DFT results

compound  symmetry  case  functional  remark  result  expt.
1T-TiS2  No. 164  -  r2SCAN  -  energy required to separate the solid into free neutral atoms 5.03 eV atom⁻¹  cohesive energy = 4.94 eV per atom (heats of formation)
C14 ScMn2  -  -  AM05  -  cell parameter a 4.827 Å; c lattice constant 7.932 Å  a = 5.03, c = 8.19 Å (MgZn2 type (C14))
beta-K2CrO4  -  -  r2SCANh  -  calculated min. direct gap 4.28 eV  -
intermetallic Sc2Al  No. 194  -  AM05  -  volume per atom 20.7 A^3/atom  -
cubic BaSnO3  Pm-3m  on the r2SCAN structure  CAM-B3LYP  -  calculated electronic band gap 5.53 eV  band gap = 3.1 eV (perovskite)
barium manganese phosphide BaMn2P2  No. 139  -  PBE  -  G (polycrystalline average) 38.4 GPa; effective isotropic Young modulus Y 93.1 GPa; Poisson's ratio (polycrystalline average) 0.212; elastic constant C11 117 GPa; elastic constant C12 21.8 GPa; elastic constant C13 30.7 GPa  -
BiCdO2Cl  No. 11  structure relaxed with r2SCAN+rVV10  G0W0 from r2SCAN  -  calculated min. direct gap 4.73 eV  -
hcp Co  No. 194  -  r2SCAN  -  net magnetization 1.75 μB/atom  saturation moment per atom = 1.72 μB (extrapolated to 0 K)
magnesium boride MgB4  No. 62  -  r2SCAN  -  formation energy -0.18 eV atom⁻¹  formation enthalpy = -71.93 kJ/mol, or -0.1491 eV/atom (calorimetry)
cesium indium telluride CsInTe2  No. 15  -  r2SCAN0  -  calculated min. direct gap 3.22 eV  -
pyrite FeS2  -  -  LAK  -  volume per atom 17.9 A^3/atom  volume = 13.25 Å³/atom (diffraction)
argyrodite Ag8GeS6  -  -  r2SCAN+D3  -  volume per atom 19.6 A^3/atom  volume = 19.99 Å³/atom (diffraction)
cubic Laves phase ZrCr2  -  -  rVV10  -  volume per atom 15.3 A^3/atom  volume = 15.65 Å³/atom (diffraction)
intermetallic MnSn2  No. 140  -  r2SCAN+rVV10  in its own antiferromagnetic order  net magnetization 0.00 μB/atom  -
AgInTe2  I-42d  -  HSE06  -  cell parameter a 6.531 Å; c lattice constant 12.829 Å  a = 6.42, c = 12.59 Å (chalcopyrite, 298 K)
Cs2AgF4  Cmce  -  PBE0  -  calculated min. direct gap 4.11 eV  -
luberoite (Pt5Se4)  -  -  r2SCAN+D4  -  formation energy -0.38 eV atom⁻¹  formation enthalpy = -242.7 kJ/mol (monoclinic, 298 K)
MnV2O4  Fd-3m  -  optB86b-vdW  -  G (polycrystalline average) 42.1 GPa; effective isotropic Young modulus Y 117 GPa; Poisson's ratio (polycrystalline average) 0.387; elastic constant C11 226 GPa; elastic constant C12 147 GPa; elastic constant C13 147 GPa  -
senarmontite (Sb2O3)  -  -  revPBE  -  formation energy -1.18 eV atom⁻¹  formation enthalpy = -708.8 kJ/mol (cubic, 298 K)
CrB-type ZrNi  -  -  PBE  -  volume per atom 16.8 A^3/atom  volume = 16.65 Å³/atom (diffraction)
intermetallic CeRhIn5  No. 123  -  PBE0  -  cell parameter a 4.675 Å; c lattice constant 7.574 Å  a = 4.652, c = 7.542 Å (x-ray diffraction)
spinel Na2WO4  -  -  rVV10  -  formation energy -2.33 eV atom⁻¹  formation enthalpy = -1547 kJ/mol, or -2.291 eV/atom (cubic, 298 K)
ceria (CeO2)  No. 225  -  r2SCANh  -  volume per atom 13.2 A^3/atom  volume = 13.19 Å³/atom (295 K, diffraction)
antifluorite Mg2Pb  -  -  MACE-MPA-0 (a learned potential that was trained on PBE), at its own relaxed structure and not DFT's  -  formation energy -0.05 eV atom⁻¹  formation enthalpy = -52.72 kJ/mol